DFT results

According to r2SCAN+rVV10, ordered GaSb0.5As0.5 (Pmn2_1, no. 31) has a calculated density of 5.51 g/cm³, an energy above the convex hull of competing phases of 22 meV atom⁻¹ and an E_coh per atom of 3.28 eV per atom.
At the r²SCAN level, AgThNTe (P4/nmm) shows a ΔEf of -1.3 eV per atom.
According to r²SCAN, manganese aluminum silicide (MnAlSi) (P4/nmm, no. 129) (temperature: 300, grain: 20) has a lattice thermal conductivity along the most conductive direction at 300 K (BTE, r2SCAN) of 42.39 W/(m K), a r2SCAN-BTE orientationally averaged lattice thermal conductivity at 300 K in the isotopically pure limit of 37.87 W/(m K), a four-phonon contribution to the total scattering rate of heat-carrying phonons at 300 K (BTE, r2SCAN) of 6.0 %, a phonon MFP at 50% of cumulative κL at 300 K from the Boltzmann transport equation with r2SCAN of 33.2 nm, an a-axis lattice thermal conductivity at 300 K (r2SCAN, phonon BTE) of 42.39 W/(m K) and a BTE-calculated b-direction phonon thermal conductivity κph at 300 K in r2SCAN of 42.39 W/(m K).
At the r²SCAN level, TiNb3Zn (I4mm) shows a calculated density of 7.66 g/cm³, an energy above the convex hull of competing phases of 50 meV atom⁻¹, an E_coh per atom of 5.15 eV per atom and a D(EF) of 1.16 per eV per atom.
According to r2SCAN+rVV10, CaHgSi (F-43m) has a shear modulus G of 29 GPa and a Young's modulus (Y) of 73 GPa.
According to r2SCAN, static, by perturbation theory, B1 Nb1 O6 Te1 (P3, no. 143) has a powder average of the second-order non-linear coefficient d at zero frequency of 9.52 pm/V and a maximum static SHG coefficient for parallel polarizations of 12.43 pm/V.
According to r²SCAN, ErCo2Zn2C (P4/mmm) (remark: 4f moments left out) has a magnetization M of 0.0 μ_B/atom.
At the r²SCAN level, La4O5Te (P-3m1) shows a ΔEf of -3.4 eV per atom.
According to r2SCAN, without spin-orbit coupling, over all directions, ordered PbZr0.5Ti0.5O3 (P4mm, no. 99) has an average electron effective mass of 1.12 m_e.
According to Boltzmann equation in r2SCAN+rVV10, iron phosphorus trisulfide (FePS3) (C2/m, no. 12) has a proportion of κL due to wave-like phonon tunnelling at 300 K (Boltzmann equation, r2SCAN) of 7.96 % and an average frequency-normalised phonon linewidth at 300 K (Boltzmann transport, r2SCAN) of 3.79 %.
According to r2SCAN+rVV10, vanadium iridium germanide (VIrGe) (F-43m, no. 216) has a compression modulus of 210 GPa.
According to HSE06, zinc sulphide (ZnS) (Pa-3, no. 205) has a ΔEf of -0.8 eV per atom. Experiment gives ZnS (sphalerite, F-43m) a formation enthalpy of -206 kJ/mol (298 K).
At the HSE06 level, As4 Ga2 Hg1 Si1 (I-4, no. 82) shows a computed energy band gap of 0.7 eV.
At the r2SCAN+rVV10 level, the (100) surface of zinc beryllium telluride (ZnBe4Te5) (I-4m2, no. 119) shows a surface formation energy of 0.5 J m⁻².
At the r2SCAN, at 300 K with vibrations level, terbium metaborate (TbB3O6) (Ibam, no. 72) shows a V(300 K) from r2SCAN with phonon contributions of 9.94 Å³ per atom. Measurements on TbB3O6 (C2/c) find a volume of 9.72 Å³/atom (293 K, diffraction).
According to r²SCAN, La4Ti3O12 (R-3) has a computed minimum direct energy gap of 3.44 eV. In the lab, it shows a band gap of 3.95 eV (powder, diffuse reflectance onset).
At the r²SCAN level, the (310) surface of Mn7Co (Im-3m) shows a surface formation energy of 1.8 J m⁻².
According to r2SCAN+rVV10, Ca1 Li2 S4 Si4 (P-3m1, no. 164) has a V/N of 20 Å³ per atom.
At the Boltzmann equation in the hybrid HSE06 level, Br4 H2 Zn3 (Fdd2, no. 43) (temperature: 300) shows a mean relative phonon linewidth at 300 K (BTE, HSE06) of 9.73 %.
According to r²SCAN, As1 Ga1 S2 Zn2 (Cmc2_1, no. 36) has a calculated density of 4.54 g/cm³, an energy above the convex hull of competing phases of 60 meV atom⁻¹ and an E_coh per atom of 3.17 eV per atom.
According to r²SCAN, Cu1 Na1 S3 Si1 (Cc, no. 9) has a computed minimum direct energy gap of 2.53 eV.
According to r²SCAN, lithium calcium scandium oxide (Li2Ca6Sc4O11) (P-3m1, no. 164) has a ΔEf of -3.0 eV per atom.
At the r²SCAN level, ordered ScGa0.5Al2.5(001) (P4/mmm, no. 123) shows a surface formation energy of 1.2 J m⁻².
At the HSE06 level, calcium lead selenide (CaPb4Se5) (I4/mmm, no. 139) shows a computed minimum direct energy gap of 1.13 eV.